According to r2SCAN, CoSi<sub>2</sub>Y<sub>4</sub> (space group C2/m) has a density of 4.73 g/cm³, an energy above competing phases of 56 meV/atom, a cohesive energy of 4.93 eV/atom and a states at Fermi level of 0.46 per eV per atom. At the r2SCAN level, PtRhZn<sub>2</sub> (space group Fm-3m) shows an energy of formation of -0.58 eV/atom. At the r2SCAN+rVV10 level, the (10-11) facet of alpha-B<sub>2</sub>O<sub>3</sub> (space group P3<sub>1</sub>21) shows a surface energy of 0.56 J/m2. Experiment gives B2O3 (phase not stated) a mean surface energy of 0.096 J/m² (solid). According to HSE06, GeO2 (space group Pnma) has a volume of 9.6 Å³/atom. Experiment gives GeO2 (P42/mnm) a volume of 9.20 Å³/atom (diffraction). According to r2SCAN+rVV10, AlHf<sub>6</sub>P<sub>2</sub> (space group I222) has a net moment of 0.00 μB/atom. At the HSE06+D3 level, NbO<sub>4</sub>Se (space group P1) shows a calculated band gap of 1.21 eV. According to HSE06, As<sub>3</sub>Tc (space group Pnma) has a volume of 18.1 Å³/atom. At the r2SCAN level, Mg5Sn(CN2)6 (space group P-3m1) shows a density of 2.87 g/cm³ and a cohesive energy of 5.34 eV/atom. According to r2SCAN+rVV10, IrAsS3 (space group Cc) has a net moment of 0.00 μB/atom. According to r2SCAN+rVV10, Cu<sub>2</sub>Se<sub>5</sub>Ta<sub>2</sub> (space group P-3m1) has a volume of 20.0 Å³/atom. At the r2SCAN level, AgF<sub>2</sub> (space group Cmce) shows an energy of formation of -1.33 eV/atom. When AgF2 (Pbca) is measured, the formation enthalpy is -1.22 eV/atom (298.15 K). According to r2SCAN, the (11-23) facet of B<sub>12</sub>Be<sub>5</sub> (space group R3m) has a surface energy of 1.80 J/m2.